C16H12O11U (P-1): theory against experiment

Volume: experiment: 11.10 Å³/atom (296 K, diffraction) | calculated: r2SCAN+rVV10 10.47 Å³/atom